- titanium(IV) sulfide (TiS2) (P-3m1), (0001) biaxial strain, ε = +3%: DFT (PBE) (remark: doubtful) DOS near EF (about ±0.2 eV) 0.144 states/eV per atom
- TlIn2 (P6/mmm), constrained to the TlBi2 lattice: vdW-DF-cx (remark: doubtful: differences from other cells or methods may come from unequal k-meshes, smearings or other settings; without LO-TO splitting) maximum zone-center phonon frequency (no LO-TO splitting) 69 cm^-1
- Ga2SeTe2, isolated sheet: LDA+SOC DOS near EF (about ±0.2 eV) 0.429 states/eV per atom
- Sn3SiO8 (Pmmm), (010) biaxial strain, ε = +1%: PET-OMat-S (machine-learned potential) atomic volume 12 Å3/atom
- lithia (Li2O) (Fm-3m): PET-MAD-S 1.6 (machine-learned potential) (remark: without LO-TO splitting) maximum zone-center phonon frequency (no LO-TO splitting) 563 cm^-1; vs experiment: highest zone-centre phonon 520 cm⁻¹ (antifluorite, powder, Raman spectroscopy)
- hcp Ni (P63/mmc), -2.4% biaxial strain in the (11-20) plane, other dimensions held: DFT (PBEsol) lowest Γ-point phonon frequency excluding acoustic modes (imaginary reported as negative) 154.3 cm^-1
- Al2AsSb (P3m1), [1-100] axis strained uniaxially by +3%: PET-OMat-S (machine-learned potential) (remark: without LO-TO splitting) maximum zone-center phonon frequency (no LO-TO splitting) 340 cm^-1
- Cu2CoMnO4 (I-4m2), (001) biaxial strain, ε = -1%: MACE-MPA-0 (machine-learned potential) (remark: doubtful: it relaxed to a cell whose proportions differ from the given one's by over 8%) atomic volume 11 Å3/atom
- TiVFe2 (P4/mmm), (001)-plane biaxial strain: +2%, cell clamped out of plane: DFT (PBEsol) average nearest-neighbour interatomic distance 2.506 Å, shortest Fe–X distance (X in the first shell) 2.489 Å, largest Fe–ligand distance in the first coordination shell 3.015 Å
- HfSiO4 (Cmmm): DFT (PBE) (remark: doubtful: it includes the strain energy of another functional's geometry) ΔHf -2.8 eV/atom; vs experiment: HfSiO4 (I41/amd): formation enthalpy -2050 kJ/mol (powder, 298 K, drop solution calorimetry)
- HfTi3O8 (Cm), +6.75% shear, axes [100] and [010]: DFT (PBEsol) calculated VBM–CBM gap 3.0 eV
- SiSn (Pm-3m): DFT (PBE) ρ_calc 5.739 g cm⁻³, average nearest-neighbour interatomic distance 3.022 Å, cell length a 3.489 Å, min. NN distance for Sn 3.022 Å
- zirconium mononitride (ZrN) (P6_3/mmc), (11-20) biaxial strain, ε = -0.5%: DFT (LDA) lowest Γ-point phonon frequency excluding acoustic modes (imaginary reported as negative) 187.1 cm^-1
- Ba3SrMo4O16 (P1), (010)-plane biaxial strain: +1.5%, cell clamped out of plane: DFT (PBEsol) (remark: doubtful) effective mass of electrons 2.32 m_e
- SrLuCuS3 (Cmcm), (001)-plane biaxial strain: +3%, cell clamped out of plane: PET-OMAD-S (machine-learned potential) total energy per atom referenced to zero strain 16.19 meV per atom, average in-plane stress (tensile positive) 3.962 GPa
- Na6BiSbO8 (P2), (100) biaxial strain, ε = -3%: DFT (PBEsol) cell length a 5.625 Å, lattice parameter b 6.457 Å, c-axis length 5.663 Å, ρ_calc 5.090 g cm⁻³, average nearest-neighbour interatomic distance 2.124 Å, shortest O–X distance (X in the first shell) 1.954 Å
- MgZn2Te3 (Imm2): DFT (PBEsol) directional harmonic mean hole mass ⟨1/mh*⟩⁻¹ 0.248 m_e
- MoCo2 (Fd-3m), +1.2% biaxial strain in the (001) plane: DFT (PBEsol) atomic volume 12 Å3/atom
- half-Heusler TaFeSb: DFT (LDA) calculated VBM–CBM gap 0.8 eV; vs experiment: band gap 0.53 eV (room-temperature FTIR reflectance)
- GeSi3O8 (P3): HSE06+D3(BJ) calculated VBM–CBM gap 6.6 eV
- MnCl2 (C2/m), +1.5% shear strain between [010] and [100]: DFT (r2SCAN) net magnetization 0.0 μB per atom
- Ga4AsPSb2 (Pm): DFT (PBE) average Ga-site bond length (4 nearest neighbors) 2.568 Å
- Pd3AgSn (R3m): DFT (PBEsol) ρ_calc 10.87 g cm⁻³, average nearest-neighbour interatomic distance 2.732 Å, cell length a 2.944 Å, c-axis length 33.32 Å, average Pd-site bond length (12 nearest neighbors) 2.842 Å
- In3Ga2P5 (R3m), (0001)-plane biaxial strain: -4.5%, cell clamped out of plane: GFN1-xTB (tight binding) total energy per atom referenced to zero strain 56.44 meV per atom, average in-plane stress (tensile positive) -9.077 GPa